Calculated properties

* V3B2 (P4/mbm): DFT-LDA volume per atom 9.4 Å³/atom; vs expt.: volume = 10.02 Å³/atom (diffraction)